When zircon-type YbVO<sub>4</sub> is calculated with AM05 (remark: the same as without the splitting, since it is a metal in AM05), the NAC-corrected ω<sub>max</sub> at Γ is 888 cm^-1.

When orthorhombic K<sub>2</sub>SO<sub>4</sub> is calculated with r2SCAN0, the NAC-corrected ω<sub>max</sub> at Γ is 1244 cm^-1.

In the lab, Sm (R-3m) shows a longitudinal speed of sound of 2.89 km/s, a transverse speed of sound of 1.64 km/s and a Debye temperature of 166 K (rhombohedral, low-temperature value). We ran PBE+D3 on α-Sm and found that its P-wave velocity is 3.04 km/s, its transverse acoustic velocity is 1.78 km/s and its Debye temperature θ<sub>D</sub> is 184 K.

In experiments on Tl2Te (C2/c), the formation enthalpy is -19.2 kcal/mol (298 K). When Tl<sub>2</sub>Te (C2/c, monoclinic) is calculated with MS2, the ΔH<sub>f</sub> is -0.24 eV/atom.

Measurements on CuCd(SeO3)2 (P21/c) find a volume of 14.13 Å³/atom (293 K, diffraction). When CuCd(SeO3)2 (P21/c) is calculated with DFT (PBEsol), the volume is 14.2 Å³/atom.

When 3R-ZrCl<sub>2</sub> is calculated with DFT-LDA, the theoretical VBM–CBM gap is 0.79 eV.

In the lab, TlTiO(PO4) (Pna21) shows a = 12.906, b = 6.468, c = 10.519 Å (293 K, diffraction, on the paper's own axes). We ran r2SCAN+rVV10 on KTP-type TlTiO(PO<sub>4</sub>) and found that its a-axis length is 12.893 angstrom, its b is 6.473 angstrom and its c-axis lattice parameter is 10.518 angstrom.

We ran HSEsol on rutile CoF<sub>2</sub> and found that its theoretical VBM–CBM gap is 4.73 eV.

When zircon-type CeVO<sub>4</sub> is calculated with BLYP, the polycrystalline shear modulus G is 38.5 GPa, the E (polycrystalline average) is 101 GPa, the isotropic Poisson ratio ν is 0.309, the elastic stiffness coefficient c<sub>11</sub> is 160 GPa, the elastic stiffness coefficient c<sub>12</sub> is 17.4 GPa and the elastic stiffness coefficient c<sub>13</sub> is 56.1 GPa.

When Ba<sub>2</sub>In<sub>2</sub>Se<sub>5</sub> (Pbca, orthorhombic) is calculated with revPBE+D3, the ΔH<sub>f</sub> is -1.28 eV/atom.

We ran revTPSS on YNiC2 (Amm2) and found that its ΔH<sub>f</sub> is -0.40 eV/atom.

When La3CuGeSe7 (P63) is measured, the band gap is 2.0 eV (hexagonal, approximate value). When La3CuGeSe7 (P63) (on the r2SCAN+rVV10 structure) is calculated with r2SCANh, the theoretical smallest direct gap is 2.18 eV.